optPBE-vdW gives CdHg₂Se₃ (space group F222) (remark: doubtful: the k-mesh, or the interpolation on it, may be too coarse) a density of states within about 0.2 eV of the Fermi level of 0.289 states/eV per atom.
DFT (PBEsol) predicts that PuRu (space group Pm-3m) (+0.8% uniaxial strain along [110]) (remark: doubtful) has a density of states within about 0.2 eV of the Fermi level of 2.479 states/eV per atom, a mean Fermi velocity of 1.674 10⁵ m/s, a spin polarisation near the Fermi level of 78.81 %, a largest spin moment on one atom of 4.428 μB, an energy relative to the unstrained cell of 0.067 meV/atom and a uniaxial stress, positive in tension of 0.177 GPa.
r2SCAN-L gives CoIn (space group Pm-3m) a density of states within about 0.2 eV of the Fermi level of 0.603 states/eV per atom, a mean Fermi velocity of 4.895 10⁵ m/s, a spin polarisation near the Fermi level of -5.25 % and a largest spin moment on one atom of 0.726 μB.
DFT-LDA predicts that MnCo (space group Pm-3m) (+1.5% uniaxial strain parallel to [001]) has a density of states within about 0.2 eV of the Fermi level of 1.043 states/eV per atom, a mean Fermi velocity of 2.868 10⁵ m/s, a spin polarisation near the Fermi level of 76.18 %, a largest spin moment on one atom of 2.502 μB, a magnetocrystalline anisotropy (positive for an easy axis) of 0.016 meV/atom and a magnetocrystalline anisotropy per volume (positive for an easy axis) of 0.237 MJ/m³.
mBEEF predicts that YLu₂Ag₃ (space group P4/mmm) has a density of states within about 0.2 eV of the Fermi level of 0.533 states/eV per atom.
hybrid DFT (HSE06) predicts that L12 Ni₃Ge has a density of states within about 0.2 eV of the Fermi level of 0.357 states/eV per atom, a mean Fermi velocity of 1.805 10⁵ m/s, a shear modulus (Hill average) of 91.03 GPa, a Young's modulus (Hill average) of 238.8 GPa, an elastic constant C11 of 296.6 GPa and an elastic constant C12 of 168.7 GPa. Experimentally, it has a C11 of 263 GPa (L12) and a C12 of 143 GPa (single crystal).
AM05 predicts that Ag₃PO₄ (space group P-43m) has a density of states within about 0.2 eV of the Fermi level of 0.084 states/eV per atom.
HISS gives Ti₃Al (space group Pm-3n) (keeping the V₃Al lattice) a density of states within about 0.2 eV of the Fermi level of 0.834 states/eV per atom.
DFT (PBEsol) predicts that TiMo₂Ge₂ (space group P4/mbm) has a density of states within about 0.2 eV of the Fermi level of 0.759 states/eV per atom.
WC predicts that Mn₂Fe₃Al₄ (space group P-3m1) (external pressure of 12 GPa) has a density of states within about 0.2 eV of the Fermi level of 0.826 states/eV per atom, a spin polarisation near the Fermi level of -23.01 % and a largest spin moment on one atom of 1.526 μB.
TPSS predicts that VRe (space group P21/m) (+1.5% shear strain between [010] and [100]) has a density of states within about 0.2 eV of the Fermi level of 0.584 states/eV per atom and a mean Fermi velocity of 5.294 10⁵ m/s.
DFT-LDA gives In₃GaNAs₃ (space group R3m) a density of states within about 0.2 eV of the Fermi level of 0.130 states/eV per atom.
DFT-LDA predicts that HfTaGe (space group P4/nmm) (at 7.5 GPa) has a density of states within about 0.2 eV of the Fermi level of 0.351 states/eV per atom.
r2SCAN+D4 predicts that Al₃N₂As (space group I-4m2) (biaxially strained by +1.5% in the (001) plane, cell otherwise fixed) has a density of states within about 0.2 eV of the Fermi level of 0.040 states/eV per atom.
DFT (PBEsol) predicts that niccolite (NiAs) has a density of states within about 0.2 eV of the Fermi level of 0.564 states/eV per atom and a mean Fermi velocity of 5.485 10⁵ m/s.
DFT (PBEsol) gives Rh₄Cu₂In₂BC (space group I4/mmm) ([110]–[001] shear strain: +2.25%) a density of states within about 0.2 eV of the Fermi level of 0.325 states/eV per atom, an energy relative to the unstrained cell of 0.576 meV/atom and a shear stress of 0.658 GPa.
DFT (r2SCAN) predicts that InBi (space group P4/nmm) (remark: doubtful: the k-mesh, or the interpolation on it, may be too coarse) has a density of states within about 0.2 eV of the Fermi level of 0.233 states/eV per atom and a mean Fermi velocity of 6.120 10⁵ m/s.
DFT (PBEsol) gives In₃BN₂P₂ (space group P3m1) (-1.2% (0001) biaxial strain) a density of states within about 0.2 eV of the Fermi level of 0.121 states/eV per atom, an energy relative to the unstrained cell of 3.062 meV/atom and a mean in-plane stress, positive in tension of -2.261 GPa.
DFT (r2SCAN) predicts that Ag4Hg5Al (space group P4/mmm) (on the lattice of Ag4Zn5Al) (remark: doubtful) has a density of states within about 0.2 eV of the Fermi level of 0.235 states/eV per atom.
DFT-LDA predicts that MnCo₂Ni₅ (space group Cmmm) has a density of states within about 0.2 eV of the Fermi level of 1.306 states/eV per atom, a spin polarisation near the Fermi level of -28.37 % and a largest spin moment on one atom of 2.525 μB.
SOGGA gives TiAuF₆ (space group Fm-3m) (keeping the HfAuF₆ lattice) a density of states within about 0.2 eV of the Fermi level of 0.707 states/eV per atom.
hybrid DFT (HSE06) gives Co3Pd (space group Pmmn) a density of states within about 0.2 eV of the Fermi level of 0.334 states/eV per atom, a spin polarisation near the Fermi level of -40.46 % and a largest spin moment on one atom of 2.279 μB.
SG4 predicts that YPd₅Al₂ (space group I4/mmm) has a density of states within about 0.2 eV of the Fermi level of 0.264 states/eV per atom.
DFT (r2SCAN) predicts that Co₄CdIn₃ (space group P4/mmm) (keeping the Co₄ZnIn₃ lattice) has a density of states within about 0.2 eV of the Fermi level of 0.500 states/eV per atom, a shear modulus (Hill average) of 85.68 GPa, a Young's modulus (Hill average) of 223.8 GPa, an elastic constant C11 of 258.6 GPa, an elastic constant C12 of 162.5 GPa and an elastic constant C13 of 154.0 GPa.